ScY2AsN4 in Pmm2, no. 25, P = 8 GPa by PBE => volume per atom 12.9 Å3/atom
TaBiBa2O6 in R-3, no. 148, +2% (0001) biaxial strain, out-of-plane dimension fixed by PBE0@PBE => calculated VBM–CBM gap 4.48 eV [measured: TaBiBa2O6 (R-3): band gap = 3.2 eV (film, 40 nm, optical absorption)]
ZnAgYP2 in P3m1, no. 156, lattice fixed to that of LaAgZnP2 by LDA => calculated lowest direct bandgap 0.534 eV
hcp Co in P63/mmc, +2% biaxial strain in the (0001) plane, other dimensions held by PBEsol => average nearest-neighbor distance ⟨dNN⟩ 2.452 Å, shortest bond length from Co to its first coordination sphere 2.452 Å, maximum first-shell Co–neighbour separation r_max 2.504 Å
Pb3La in Pm-3m, no. 221 by PBEsol => E_f -0.49 eV/atom [measured: formation enthalpy = -206 kJ/mol (AuCu3 type, 298 K, calorimetry)]
BiInSe2 in R-3m, no. 166 by PBEsol => volume per atom 27.4 Å3/atom
Ge2NCl, 2D sheet, under an in-plane biaxial strain of -1% by HSE06@PBE => electron affinity 3.86 eV
AlGa3Sb4 in P-43m, -3.6% biaxial strain in the (110) plane by LAK => calculated VBM–CBM gap 0.34 eV
AlGa2As3 in P3m1, no. 156 by LDA => volume per atom 22.2 Å3/atom
ZrSn3C4 in P-43m, +0.5% uniaxial strain along [001] by PBEsol => density 6.393 g/cm3, average nearest-neighbor distance ⟨dNN⟩ 2.183 Å, shortest bond length from C to its first coordination sphere 2.180 Å, maximum first-shell C–neighbour separation r_max 2.189 Å, average strain perpendicular to the loading direction -0.179 %
TaNbO4 in Pmn21 by r2SCAN (remark: doubtful: it includes the strain energy of another functional's geometry) => E_f -2.79 eV/atom
HgCdSSe in P3m1, no. 156, -3% (0001) biaxial strain, out-of-plane dimension fixed by B3LYP => calculated lowest direct bandgap 1.102 eV
Ti2HfBa3O9 in Amm2, no. 38 by MACE-MPA-0 (machine-learned potential) => volume per atom 13.9 Å3/atom
PbTl4Te3 in I4/mcm, no. 140 by r2SCAN => volume per atom 33.4 Å3/atom [measured: volume = 31.96 Å³/atom (diffraction)]
Janus SnSSe in P3m1, no. 156, +2.4% [11-20] uniaxial strain by PBE+D3(BJ) => cell parameter a 3.762 Å, c-axis length 5.850 Å, density 5.244 g/cm3, average nearest-neighbor distance ⟨dNN⟩ 2.629 Å, shortest bond length from Se to its first coordination sphere 2.690 Å, maximum first-shell Se–neighbour separation r_max 2.718 Å
RbLaS2 in R-3m, -1.6% uniaxial strain along [0001] by PBEsol => cell parameter a 4.282 Å, c-axis length 22.27 Å, density 4.063 g/cm3, average nearest-neighbor distance ⟨dNN⟩ 2.994 Å, shortest bond length from Rb to its first coordination sphere 3.329 Å, maximum first-shell Rb–neighbour separation r_max 3.329 Å [measured: unstrained RbLaS2 (R-3m): a = 4.292, c = 22.89 Å (Guinier powder diffraction)]
calcite-type iron borate in R-3c, no. 167, without spin polarization by LDA => calculated VBM–CBM gap 0.00 eV
ordered WS0.5Se1.5 in P-6m2, no. 187, P-6m2 configuration, 15% heteroatomic pairs by PET-OMAD-S+D3(BJ) (machine-learned potential) => volume per atom 18.2 Å3/atom
PdZrTe2S2 in P2/m, no. 10 by PET-OMat-S (machine-learned potential) => E_f -0.60 eV/atom
SnGeBi4Se8, 2D sheet by PBEsol => ionization potential 5.42 eV
gallium telluride, 2D sheet, uniaxial strain εyy = +6%, y in-plane and ⊥ shortest lattice vector by WC => electron affinity 4.27 eV
Pt3IrGeSi3 in Pm, no. 6 by SevenNet-0 (machine-learned potential) => E_f -0.64 eV/atom
WMoS4 in P-6m2, +1.5% biaxial strain in the (0001) plane by r2SCAN+rVV10 => average electron effective mass 0.60 m_0
InMn3C in Pm-3m, no. 221 by r2SCAN => DOS near EF (about ±0.2 eV) 0.503 states/eV per atom, spin polarisation near the Fermi level -26.48 %, maximum local spin moment 3.036 μB